Computed values

GW (G₀W₀@r2SCAN) predicts that α-MgCl2 has a calculated smallest direct gap of 8.549 eV. When MgCl2 (R-3m) is measured, the band gap is 9.2 eV.

r2SCAN+D3(BJ)-ATM gives a sheet of Ca2HgBr6 [C2/m] (1 layer) a calculated smallest direct gap of 2.827 eV.

HISS gives a (110) slab of MgF2 (thickness ≈ 10 Å, H substituted for the outermost F) a calculated smallest direct gap of 6.845 eV.

HSE06 hybrid DFT gives the tetragonal AgCuIn2Te4(100) surface [#121] (15.8 Å slab) a calculated smallest direct gap of 0.826 eV.

HSE06 hybrid DFT gives the (110) surface of CsTiSeS2 [P-1] (10.3 Å film) a calculated smallest direct gap of 1.087 eV.

WC gives tetragonal NbN [#109] a calculated smallest direct gap of 0.634 eV.

GAM gives the monoclinic KAuCl2(100) surface [#12] (8.1 Å slab) a calculated smallest direct gap of 3.714 eV.

HSE06 hybrid DFT gives the monoclinic AuCuF6(010) surface [#14] (5.5 Å slab) a calculated smallest direct gap of 1.754 eV.

HISS predicts that the (010) surface of BaMgS2 [Pmmn] (12.5 Å film) has a calculated smallest direct gap of 3.405 eV.

HSE12 gives orthorhombic CsAu2P [#63] a calculated smallest direct gap of 1.870 eV.

HSEsol gives the monoclinic BaAs2P(001) surface [#12] (4.5 Å slab) a calculated smallest direct gap of 0.784 eV.

HSE06 hybrid DFT predicts that the (100) surface of In5GaP6 [C2] (6.2 Å film) has a calculated smallest direct gap of 1.348 eV.

HSE06+D3 predicts that a sheet of SbAsTe3 [Pnma] (1 layer) has a calculated smallest direct gap of 1.440 eV.

HSE06 hybrid DFT gives the orthorhombic InGaN2(010) surface [#26] (11.6 Å slab) a calculated smallest direct gap of 1.499 eV. When In0.5Ga0.5N (alloy, wurtzite, P63mc) is measured, the band gap is 1.75 eV (film, 295 K, optical absorption).

HSE06 hybrid DFT predicts that the rhombohedral Hg2Zn3Se3Te2(11-20) surface [#160] (6.3 Å slab) has a calculated smallest direct gap of 2.030 eV.

DFT-LDA gives the monoclinic K2CaBr4(100) surface [#12] (12.2 Å slab) a calculated smallest direct gap of 4.196 eV.

HISS predicts that the tetragonal FrAuI2Cl(100) surface [#139] (4.1 Å slab) has a calculated smallest direct gap of 2.103 eV.

HISS+SOC gives the (100) surface of BeTl2SiTe4 [I-42m] (4.2 Å film) a calculated smallest direct gap of 0.767 eV.

HSEsol predicts that the orthorhombic RbNbS3(010) surface [#36] (6.1 Å slab) has a calculated smallest direct gap of 0.854 eV.

DFT (PBEsol) gives the (100) surface of LuAgTe2 [P-421m] (13.7 Å film) a calculated smallest direct gap of 0.786 eV.

HSE03 predicts that the monoclinic WAlO4(110) surface [#12] (4.8 Å slab) has a calculated smallest direct gap of 1.936 eV.

HSE12 predicts that a (010) slab of SrSn2Se3 (thickness ≈ 11 Å, indices referred to the ordered cell, S substituted for the outermost Se) has a calculated smallest direct gap of 1.690 eV.

HISS predicts that the orthorhombic MgCd2STe2(010) surface [#44] (13.2 Å slab) has a calculated smallest direct gap of 2.596 eV.

HSE06 hybrid DFT gives the (101) surface of Cu2O [P43212] (7.0 Å film) (remark: doubtful: the cells may differ in a second way, such as a distortion that only some of them made, so their differences needn't come from the stated change) a calculated smallest direct gap of 1.915 eV. Measurements on bulk Cu2O (Pn-3m) find a band gap of 2.2 eV (direct).

r2SCAN meta-GGA predicts that the rhombohedral MgCdS2(11-20) surface [#160] (4.1 Å slab) has a calculated smallest direct gap of 3.159 eV.

HSEsol predicts that the (100) surface of Ag2CuSnSe4 [I-4] (11.7 Å film) has a calculated smallest direct gap of 0.262 eV.

HSEsol gives the tetragonal TlInF3(100) surface [#139] (4.3 Å slab) a calculated smallest direct gap of 4.932 eV.

HISS predicts that the orthorhombic RbLi2F3(100) surface [#71] (7.7 Å slab) has a calculated smallest direct gap of 8.551 eV.

rev-vdW-DF2 gives the (11-20) surface of CsRbPtC2 [P3m1] (8.2 Å film) a calculated smallest direct gap of 0.728 eV.

DFT (PBEsol) gives the rhombohedral K4BeP2(11-20) surface [#166] (13.8 Å slab) a calculated smallest direct gap of 0.582 eV.

HSE06 hybrid DFT gives the (100) surface of LaCuS2 [Pnma] (14.3 Å film) a calculated smallest direct gap of 2.838 eV.

LAK predicts that Pb4SnSe4Te [Cm] has a calculated smallest direct gap of 0.785 eV. As measured, Pb4SnSe4Te (alloy, Fm-3m) has a band gap of 0.14 eV (300 K, handbook value).